{"compound": "Lu8Hf3Se18", "space_group": "Cm", "method": "HSE", "theoretical E_g^dir [eV]": 1.77, "theoretical fundamental gap including spin–orbit effects [eV]": 0.94}
{"compound": "KNa3Pb4Te2Se4", "space_group": "R-3m", "method": "r2SCAN+rVV10", "theoretical E_g^dir [eV]": 1.34}
{"compound": "HfSe2S", "space_group": "P21/m", "method": "HSE", "theoretical E_g^dir [eV]": 1.28, "theoretical fundamental gap including spin–orbit effects [eV]": 1.03}
{"compound": "Ti6TaV7S26", "space_group": "P-3", "method": "HSE", "theoretical E_g^dir [eV]": 0.80}
{"compound": "FeSi-type RuSi", "space_group": "P213", "method": "r²SCAN", "theoretical E_g^dir [eV]": 0.40, "experimental value": "band gap 0.26 eV (electrical transport)"}
{"compound": "CsV3O8", "space_group": "P21/m", "method": "HSE", "theoretical E_g^dir [eV]": 3.61}
{"compound": "SrHgTe2", "space_group": "P3m1", "method": "HSE", "theoretical E_g^dir [eV]": 0.58, "theoretical fundamental gap including spin–orbit effects [eV]": 0.29}
{"compound": "CsGdF4", "space_group": "Pnma", "method": "HSE", "theoretical E_g^dir [eV]": 8.96}
{"compound": "AcInO3", "space_group": "R3c", "method": "HSE", "theoretical E_g^dir [eV]": 3.97, "theoretical fundamental gap including spin–orbit effects [eV]": 3.95}
{"compound": "As4TeSe5", "space_group": "Cm", "method": "HSE", "theoretical E_g^dir [eV]": 1.10}
{"compound": "CsTh2Sb3", "space_group": "P-3m1", "method": "HSE", "theoretical E_g^dir [eV]": 0.98, "theoretical fundamental gap including spin–orbit effects [eV]": 0.38}
{"compound": "Hg2GeSiP4", "space_group": "I-4", "method": "HSE", "theoretical E_g^dir [eV]": 1.43, "theoretical fundamental gap including spin–orbit effects [eV]": 1.42, "calculated density [g/cc]": 5.98, "E_compound − E_competing phases [meV per atom]": 0}
{"compound": "BN", "space_group": "F-43m", "method": "r²SCAN", "theoretical E_g^dir [eV]": 9.58, "experimental value": "BN (hexagonal (layered), P63/mmc): smallest direct gap 6.42 eV (film, 300 K, photocurrent excitation spectroscopy)"}
{"compound": "BaCaSi", "space_group": "P4/nmm", "method": "HSE", "theoretical E_g^dir [eV]": 0.46}
{"compound": "LaAlWO6", "space_group": "P-31c", "method": "HSE", "theoretical E_g^dir [eV]": 4.65}
{"compound": "Ba3Sr3ScInIr2O12", "space_group": "R32", "method": "HSE", "theoretical E_g^dir [eV]": 2.98, "theoretical fundamental gap including spin–orbit effects [eV]": 2.74}
{"compound": "RaHfN2", "space_group": "Cmce", "method": "HSE", "theoretical E_g^dir [eV]": 1.79, "theoretical fundamental gap including spin–orbit effects [eV]": 1.75}
{"compound": "MgCoSc2SbI4", "space_group": "P3m1", "method": "HSE", "theoretical E_g^dir [eV]": 1.46, "theoretical fundamental gap including spin–orbit effects [eV]": 1.14}
{"compound": "Bi2Ga4O9", "space_group": "Pbam", "method": "r2SCANh", "theoretical E_g^dir [eV]": 4.23, "theoretical fundamental gap including spin–orbit effects [eV]": 4.04, "calculated density [g/cc]": 7.20, "E_compound − E_competing phases [meV per atom]": -23, "experimental value": "band gap 2.75 eV (powder)"}
{"compound": "BaHfTe3", "space_group": "Pnma", "method": "HSE", "theoretical E_g^dir [eV]": 0.35, "theoretical fundamental gap including spin–orbit effects [eV]": 0.19}
{"compound": "RbSn", "space_group": "I41/acd", "method": "HSE", "theoretical E_g^dir [eV]": 1.34, "theoretical fundamental gap including spin–orbit effects [eV]": 1.20, "calculated density [g/cc]": 3.96, "E_compound − E_competing phases [meV per atom]": -124}
{"compound": "cubic double perovskite Sr2AlNbO6", "method": "r²SCAN", "theoretical E_g^dir [eV]": 3.50}
{"compound": "Na3VCl6", "space_group": "C2", "method": "HSE", "theoretical E_g^dir [eV]": 3.12, "calculated density [g/cc]": 2.15, "E_compound − E_competing phases [meV per atom]": 15}
{"compound": "BiP9", "space_group": "P21/m", "method": "HSE", "theoretical E_g^dir [eV]": 2.14, "theoretical fundamental gap including spin–orbit effects [eV]": 1.91, "calculated density [g/cc]": 3.01}
{"compound": "Rb2SiO3", "space_group": "Cmce", "method": "HSE", "theoretical E_g^dir [eV]": 5.47}
{"compound": "Al3AsP2", "space_group": "Cmc21", "method": "HSE", "theoretical E_g^dir [eV]": 2.85, "theoretical fundamental gap including spin–orbit effects [eV]": 2.51}
{"compound": "KBaPdTaO6", "space_group": "P63mc", "method": "r2SCAN+rVV10", "theoretical E_g^dir [eV]": 2.05}
{"compound": "Co2Sn3Te3", "space_group": "P21/c", "method": "HSE", "theoretical E_g^dir [eV]": 1.02}
{"compound": "Cd2Zn2PSe2Br", "space_group": "P2221", "method": "r2SCANh", "theoretical E_g^dir [eV]": 2.02, "calculated density [g/cc]": 5.01, "E_compound − E_competing phases [meV per atom]": 31}
{"compound": "Sc2(CO3)3", "space_group": "R-3c", "method": "HSE", "theoretical E_g^dir [eV]": 6.01, "calculated density [g/cc]": 2.35, "E_compound − E_competing phases [meV per atom]": -75}
{"compound": "RbKNb2O6", "space_group": "P4/mmm", "method": "r²SCAN", "theoretical E_g^dir [eV]": 3.17, "theoretical fundamental gap including spin–orbit effects [eV]": 2.17}
{"compound": "PbGd15O24", "space_group": "R-3", "method": "HSE", "theoretical E_g^dir [eV]": 2.26, "theoretical fundamental gap including spin–orbit effects [eV]": 2.15}